vdW-DF2 run on titanium vanadium oxide TiVO3 (No. 161) finished: formation energy = -2.98 eV per atom
PET-OMat-S (machine-learned potential) run on AlIn4P2Sb3 (No. 5) finished: volume per atom = 24.5 Å³/atom
BEEF-vdW run on TaRuCo2 intermetallic (No. 123) finished: volume per atom = 13.1 Å³/atom
LDA run on KBaAs (F-43m), on the lattice of KBaSb finished: Voigt-Reuss-Hill Poisson ratio ν_VRH = 0.208, longitudinal acoustic velocity (polycrystalline average) = 2.792 km/s, polycrystalline shear wave velocity = 1.696 km/s, θ_D from elastic constants = 159.1 K
HSE06 run on InLa4STe2 (No. 139) finished: computed VBM–CBM gap = 0.00 eV
optPBE-vdW run on vanadium telluride VTe2 (No. 160), at p = 1 GPa finished: total magnetic moment per atom = 0.30 μ_B/atom
r2SCAN-L run on Ga2B3NAs4 (R3m), on the lattice of Ga2B3NP4 finished: computed VBM–CBM gap = 0.00 eV
GGA-PBEsol run on La2Pd2Tl intermetallic (No. 127), at p = 3 GPa finished: volume per atom = 23.2 Å³/atom
HSE06+D3 run on C3BrN (P21/m), at 4 GPa finished: lattice parameter along the a axis = 4.818 Å, lattice parameter b = 5.648 Å, lattice parameter c = 5.827 Å, theoretical density = 2.760 g/cm³, mean NN distance = 1.297 Å, minimum first-shell distance around C = 1.158 Å
r²SCAN run on indium titanium tin oxide In3TiSn2O6 (No. 15) finished: average DOS within approximately ±0.4 eV of the Fermi level = 0.169 states/eV per atom, total energy minus that of the C2/m configuration in which 67% of pairs are unlike = -17.49 meV per atom
HSE03 run on RuWO5 (Amm2) finished: computed VBM–CBM gap = 0.00 eV
PBEsol+DMFT run on Na2NbVS4 (P-6m2) finished: largest screened d-shell local moment in the paramagnetic phase = 0.143 μB, maximum equal-time d-shell moment = 1.860 μB
M06-SX run on copper gallium selenide CuGaSe2 (No. 84) finished: computed VBM–CBM gap = 3.53 eV; vs experimental value: CuGaSe2 (I-42d): band gap 1.69 eV (single crystal)
PET-OMat-S (machine-learned potential) run on CuSbSn (No. 166) (remark: doubtful: it relaxed to a cell whose proportions differ from the given one's by over 8%) finished: elastic modulus C11 = 73.74 GPa, elastic modulus C12 = 56.93 GPa, elastic modulus C13 = 64.37 GPa, elastic modulus C33 = 60.26 GPa, elastic modulus C44 = 20.78 GPa
GGA-PBEsol run on cubic BaO3Zr finished: volume per atom = 14.6 Å³/atom; vs experimental value: volume 14.73 Å³/atom (diffraction)
r²SCAN run on Au6Mn5 intermetallic (No. 71) finished: total magnetic moment per atom = 0.39 μ_B/atom
MACE-MPA-0 (machine-learned potential) run on zinc tungsten nitride ZnWN2 (No. 186) finished: min. optical phonon freq. at Γ (imag. as negative) = 39.44 cm⁻¹
r²SCAN run on SrRhNiBiSb (P4/nmm), +4.5% shear strain between [100] and [001] finished: mean NN distance = 2.721 Å, minimum first-shell distance around Bi = 2.666 Å, largest Bi–ligand distance in the first coordination shell = 2.721 Å
r2SCAN+SOC run on Pt2In intermetallic (No. 225), at p = 15 GPa finished: volume per atom = 17.8 Å³/atom
TPSSh run on mercury cadmium selenide HgCd4Se5 (No. 82) finished: computed min. direct gap = 1.036 eV
r2SCAN+rVV10 run on Hf2Se3Te3V (No. 156), at the lattice parameters of Hf2TaSe3Te3 finished: total magnetic moment per atom = 0.14 μ_B/atom
r²SCAN run on MnFe9CoPt (I4/mmm), I4/mmm order with 100% unlike pairs finished: formation energy = -0.08 eV per atom
rVV10 run on SrPtBr6 (R-3m) finished: computed min. direct gap = 0.701 eV
r2SCAN+rVV10 run on kesterite Cu2Se4SnZn (remark: doubtful: the gap is so narrow that the bands may be crossed or inverted) finished: computed VBM–CBM gap = 0.06 eV; vs experimental value: band gap 0.98 eV (powder, diffuse reflectance)